Measurements on Cr (Im-3m) find a volume of 11.99 Å³/atom (diffraction). We ran MACE-MPA-0 (machine-learned potential) on A15 Cr and found that its cell volume per atom is 12 Å3/atom.

We ran GGA-PBEsol on Ga4P3As (space group R3m) and found that its cell volume per atom is 21 Å3/atom.

When Ba3Ge2Si2 (space group Immm) (at 4.5 GPa) is calculated with PET-OMat-S (machine-learned potential), the cell volume per atom is 27 Å3/atom.

We ran r²SCAN on HfSn3S7Se (space group R3m) (-1.6% biaxial strain in the (0001) plane) and found that its cell volume per atom is 23 Å3/atom.

We ran EAM (force field) on CoFe8Pd3 (space group P2/m) and found that its cell volume per atom is 13 Å3/atom.

When Pt2Hg3Se2Te3 (space group C2/m) is calculated with r²SCAN, the cell volume per atom is 24 Å3/atom.

We ran GGA-PBEsol on Pd4V3Ta (space group Pmm2, #25) and found that its cell volume per atom is 14 Å3/atom.

Experiment gives SeOF2 (Pca21) a volume of 16.44 Å³/atom (diffraction). We ran HSE06+D3 on SeOF2 (space group Pca2_1, #29) and found that its cell volume per atom is 16 Å3/atom.

We ran HSE on PbRuLaSi (space group P2_1/m, #11) (-1% uniaxial deformation along [010]) and found that its cell volume per atom is 22 Å3/atom.

When Hf2Zn2GeO8 (space group C2/m, #12) is calculated with MACE-MPA-0+D3(BJ) (machine-learned potential), the cell volume per atom is 12 Å3/atom.

We ran LDA on Cr3Ge (space group Fm-3m) (+0.5% biaxial strain in the (111) plane) (remark: doubtful) and found that its cell volume per atom is 11 Å3/atom.

We ran CHGNet 0.3.0 (machine-learned potential) on Ba2HfZrF12 (space group C222) (+1% biaxial strain in the (100) plane) and found that its cell volume per atom is 16 Å3/atom.

We ran GGA-PBEsol on Mo2W3N5 (space group Cm, #8) and found that its cell volume per atom is 10 Å3/atom.

When Co2IrRu3Nb2 (space group Pmm2, #25) (under an applied pressure of 15 GPa) is calculated with PET-OMAD-S (machine-learned potential), the cell volume per atom is 13 Å3/atom.

Experiment gives C6H18Cl4P2Si (P21/c) at ambient pressure a volume of 11.17 Å³/atom (120 K, diffraction). We ran HSE06+D3 on C6H18Cl4P2Si (space group P2_1/c, #14) (under an applied pressure of 2 GPa) and found that its cell volume per atom is 10 Å3/atom.

When GaAlZr12O2 (space group R-3, #148) is calculated with SevenNet-l3i5 (machine-learned potential), the cell volume per atom is 20 Å3/atom.

When Pd3CoFe4 (space group P4/mmm, #123) is calculated with PET-OMat-S (machine-learned potential), the cell volume per atom is 13 Å3/atom.

As measured, unstrained Mg3P2 (Pn-3m) has a volume of 20.75 Å³/atom (diffraction). When Mg3P2 (space group C2/m, #12) ((001) plane strained biaxially by -2.4%) is calculated with r²SCAN, the cell volume per atom is 19 Å3/atom.

When La2Mg2Sb2C (space group I4/mmm, #139) is calculated with r²SCAN, the cell volume per atom is 25 Å3/atom.

We ran optPBE-vdW on Ge2Si3C7 (space group Amm2, #38) (under an applied pressure of 1 GPa) and found that its cell volume per atom is 14 Å3/atom.

When 3R-Ta2CS2 is calculated with rVV10, the cell volume per atom is 16 Å3/atom.

We ran HSE on Al3Ga3In2As8 (space group P3m1, #156) ((10-10) plane strained biaxially by -0.8%) and found that its cell volume per atom is 24 Å3/atom.

We ran GGA-PBEsol on NbWCd2N4 (space group P-6m2, #187) (under an applied pressure of 10 GPa) and found that its cell volume per atom is 11 Å3/atom.

We ran PET-MAD-S 1.6 (machine-learned potential) on Zn4HgSeTe4 (space group Cm, #8) (under an applied pressure of 4.5 GPa) and found that its cell volume per atom is 26 Å3/atom.

We ran r²SCAN on Mn3Ge (space group Pm-3m) (remark: doubtful) and found that its cell volume per atom is 14 Å3/atom.

We ran PET-OMat-S (machine-learned potential) on Nb2TaC3 (space group Immm, #71) (under an applied pressure of 3 GPa) and found that its cell volume per atom is 11 Å3/atom.

We ran GGA-PBEsol on Al5Ga2P6As (space group R3m) and found that its cell volume per atom is 21 Å3/atom.

We ran WC on Al3Nb (space group Pmm2, #25) and found that its cell volume per atom is 16 Å3/atom.

When Pt3SeS3Te2 (space group P3m1, #156) (P3m1 configuration, 33% heteroatomic pairs) is calculated with rev-vdW-DF2, the cell volume per atom is 20 Å3/atom.

In experiments on PdLa4O7 (C2/m), the volume is 15.51 Å³/atom (diffraction). When PdLa4O7 (space group C2/m, #12) is calculated with MACE-MPA-0+D3(BJ) (machine-learned potential), the cell volume per atom is 15 Å3/atom.

When K4Sn4As2BiSb (space group I4mm, #107) is calculated with r²SCAN, the cell volume per atom is 36 Å3/atom.

We ran r²SCAN on NiCr5Te8 (space group P2/m, #10) and found that its cell volume per atom is 24 Å3/atom.